Calculated properties

Cu-Ga-Al compound CuGaAl (F-43m) by GGA-PBEsol → resistivity ρ at 300 K 4.7 μΩ-cm
PdNiSi2 (P4/mmm) by r²SCAN → crystallographic density D<sub>x</sub> 7.390 g/cm³, mean distance to the closest neighbouring atom 2.491 Å, cell length a 2.770 Å, lattice constant c 6.479 Å, average distance from the Si site to its 13 nearest neighbors 2.642 Å
Ga3AlAs4 (Pmm2) by GGA-PBEsol (remark: without LO-TO splitting) → maximum zone-center phonon frequency (no LO-TO splitting) 362 cm^-1
Hf<sub>2</sub>VSSe<sub>5</sub> (P3m1) by EV93 → magnetic moment 0.12 Bohr magnetons per atom
MoSn<sub>2</sub>S<sub>6</sub> (molybdenum tin sulfide) (R-3) by HSE → computed band gap E<sub>g</sub> 0.00 eV
ordered In<sub>0.4</sub>Ga<sub>0.6</sub>P<sub>0.4</sub>As<sub>0.6</sub> (R3m) by GGA-PBEsol (remark: doubtful: the gap is so narrow that the bands may be crossed or inverted) → computed band gap E<sub>g</sub> 0.07 eV
Hf-Nb-Au compound HfNb<sub>2</sub>Au<sub>9</sub> (P-3m1), fixed Nb<sub>2</sub>VAu<sub>9</sub> cell by DFT-LDA (remark: doubtful: a missing or small moment may come from starting with too little spin, or none) → electronic density of states near the Fermi level (within about 0.4 eV) 1.406 states/eV per atom
AlB<sub>3</sub>N<sub>4</sub> (P-43m), [111] axis strained uniaxially by -1.5% by r²SCAN → strain energy E<sub>s</sub> 3.639 meV/atom, applied uniaxial stress (σ > 0 for tension) -10.78 GPa
ordered CaS<sub>0.5</sub>Se<sub>0.5</sub> (R-3m) by PBEsol+SOC → computed band gap E<sub>g</sub> 1.92 eV
AlGa3PAs2Sb (P1) by GGA-PBEsol (remark: doubtful) → conduction-band effective mass 0.07 mₑ
Co-Pt-Cu compound CoPt<sub>2</sub>Cu<sub>3</sub> (Cmcm) by GGA-PBEsol → bulk elastic modulus 209 GPa
ordered CdSiP<sub>0.5</sub>Sb<sub>1.5</sub> (C2) by MACE-MPA-0 (machine-learned potential) → G<sub>H</sub> 15.21 GPa, polycrystalline Young's modulus (Hill) 41.00 GPa, max. Γ phonon freq. (computed cell) 350.7 cm^-1, ν<sub>VRH</sub> 0.348, polycrystalline P-wave velocity 3.632 km s⁻¹, polycrystalline shear wave velocity 1.753 km s⁻¹
TiHfMoSi<sub>6</sub> (titanium hafnium molybdenum silicide) (P2) by r2SCAN+SOC → enthalpy of formation -0.47 eV/atom
MgHgTe2 (Pmn21), at 3 GPa by PET-MAD-S 1.6 (machine-learned potential) (remark: without LO-TO splitting) → maximum zone-center phonon frequency (no LO-TO splitting) 291 cm^-1
Pd-Au-Cu compound Pd<sub>5</sub>Au<sub>2</sub>Cu (I4/mmm) by WC (remark: doubtful) → electronic density of states near the Fermi level (within about 0.2 eV) 0.937 states/eV per atom
Zn-Al compound Zn<sub>3</sub>Al (Cmmm) by optPBE-vdW → cell volume per atom 15.9 A^3/atom
LuSi<sub>2</sub>NbO<sub>8</sub> (I-4m2) by GGA-PBEsol (remark: doubtful: two programs disagree under PBEsol) → conduction-band effective mass 2.09 mₑ
Ag<sub>4</sub>SrP<sub>2</sub> (silver strontium phosphide) (R-3m) by r2SCAN+SOC → enthalpy of formation -0.34 eV/atom
sodium metaborate (Cmc2<sub>1</sub>), [010] axis strained uniaxially by -1.5% by GGA-PBEsol → cell volume per atom 13.2 A^3/atom [measured: unstrained NaBO2 (R-3c): volume = 11.08 Å³/atom (diffraction)]
Ru-Co-Al compound Ru<sub>2</sub>CoAl<sub>4</sub> (R-3m), [11-20] axis strained uniaxially by +1% by HSE → cell volume per atom 14.0 A^3/atom
FePdRhGe (iron palladium rhodium germanide) (F-43m) by SevenNet-0 (machine-learned potential) → wavenumber of the lowest-lying optical phonon at the Brillouin zone centre (negative if imaginary) 43.32 cm^-1
Ba-Pd-Ag-Cd compound BaPdAgCd (R3m) by GGA-PBEsol → second-order elastic constant C<sub>13</sub> 20.37 GPa, second-order elastic constant C<sub>33</sub> 63.93 GPa, second-order elastic constant C<sub>44</sub> 13.43 GPa, intraband plasma frequency ω<sub>p</sub> (isotropic average) 4.626 eV, ħω_p,ab 5.239 eV, intraband plasma energy for polarisation parallel to the c axis 3.052 eV
ordered Hf<sub>0.5</sub>Ti<sub>1.5</sub>SiC<sub>3</sub> (P3m1) by WC → enthalpy of formation -0.10 eV/atom
BaSr3CaO5 (Cm) by HSEsol+SOC (remark: doubtful) → conduction-band effective mass 0.52 mₑ